Simulation summary

When CoBr2 [P-3m1] is calculated with MACE-MPA-0 (a learned potential that was trained on PBE), at its own relaxed structure and not DFT's, the formation enthalpy is -0.29 eV/atom. In experiments on it, the formation enthalpy is -220.9 kJ/mol (C6, 298 K).

When chalcopyrite CuGaTe2 [I-42d, tetragonal] is calculated with r²SCAN0, the formation enthalpy is -0.48 eV/atom. Experimentally, it has a formation enthalpy of -168.2 kJ/mol.

We ran HSEsol on Li2EuGeS4 [I-42m, tetragonal] and found that its formation enthalpy is -1.39 eV/atom.

We ran DFT (r2SCAN) on vulcanite CuTe [Pmmn, orthorhombic] and found that its formation enthalpy is -0.08 eV/atom. When it is measured, the formation enthalpy is -23.19 kJ/mol (powder, 298 K, high-speed emf).

We ran DFT (PBE) on CuNb3O8 [P2_1/c, monoclinic] and found that its formation enthalpy is -2.34 eV/atom.

When magnetite (Fe3O4) is calculated with r²SCAN+U, the formation enthalpy is -1.65 eV/atom. Experiment gives it a formation enthalpy of -1118.4 kJ/mol, or -1.6559 eV/atom (magnetite, α, 298 K).

We ran BEEF-vdW on B19 TiPt [Pmma, orthorhombic] and found that its formation enthalpy is -0.88 eV/atom.

We ran revPBE+D3 on DyCuGe [P6_3mc, hexagonal] and found that its formation enthalpy is -0.72 eV/atom.

We ran PBE0 on erlichmanite (OsS2) and found that its formation enthalpy is -0.55 eV/atom. In the lab, it shows a formation enthalpy of -34.9 kcal/mol (298 K).

We ran r²SCAN+D4 on spinel ZnFe2O4 [Fd-3m] and found that its formation enthalpy is -1.69 eV/atom. As measured, it has a formation enthalpy of -1171 kJ/mol (cubic).

When ilmenite NaBiO3 [R-3, rhombohedral] is calculated with DFT (PBE), the formation enthalpy is -1.15 eV/atom.

We ran revTPSS on C15 TaCo2 and found that its formation enthalpy is -0.24 eV/atom.